{"compound": "Ba3ZnN2O", "space_group": "P4/mmm, #123", "method": "MS-B86bl", "E_f [eV per atom]": -0.97}
{"compound": "NpSb2 (neptunium diantimonide)", "space_group": "Cmce, #64", "method": "HSE06", "total magnetic moment per atom [μB per atom]": 1.27}
{"compound": "layered perovskite Sr2MoO4", "space_group": "I4/mmm, #139", "method": "PET-MAD-S 1.6 (machine-learned potential)", "V/N [Å3/atom]": 14.0}
{"compound": "TaCo4Ge5", "space_group": "P4/mmm", "method": "r2SCAN+rVV10", "V/N [Å3/atom]": 12.9}
{"compound": "MnRu2PdCo2", "space_group": "P4mm, #99", "method": "PBEsol", "remark": "not the ground state", "total magnetic moment per atom [μB per atom]": 0.73}
{"compound": "LuS (lutetium monosulfide)", "space_group": "P63/mmc, #194", "method": "r2SCAN", "mean density of states in a window of roughly ±0.2 eV centred on EF [states/eV per atom]": 0.265}
{"compound": "GaS", "space_group": "R-3m", "system": "+1% biaxial strain in the (10-10) plane", "method": "r2SCAN+D3(BJ)", "mh* (harmonic average over directions) [m_0]": 0.484, "strain-induced change in total energy [meV/atom]": 0.891, "mean biaxial stress (tension positive) [GPa]": 0.802}
{"compound": "Ti4CrMoCo2", "space_group": "P4/mmm, #123", "method": "HSE06", "theoretical bandgap energy [eV]": 0.00}
{"compound": "PtAg3Ga4", "space_group": "R3, #146", "method": "SevenNet-l3i5 (machine-learned potential)", "softest optical mode frequency at q = 0 (negative if unstable) [cm⁻¹]": 38.96}
{"compound": "LuSe (lutetium monoselenide)", "space_group": "P63/mmc, #194", "method": "MACE-MPA-0 (machine-learned potential)", "E_f [eV per atom]": -1.59}
{"compound": "LiAlSe2 (lithium aluminum selenide)", "space_group": "I-42d, #122", "method": "HSE06", "theoretical bandgap energy [eV]": 3.95, "experiment": "LiAlSe2 (Pna21): band gap = 3.6 eV (powder, optical band gap)"}
{"compound": "zinc-blende CdSe", "space_group": "F-43m", "method": "CHGNet 0.3.0 (machine-learned potential)", "bulk modulus B [GPa]": 50, "experiment": "CdSe (wurtzite, P63mc): bulk modulus = 53.7 GPa"}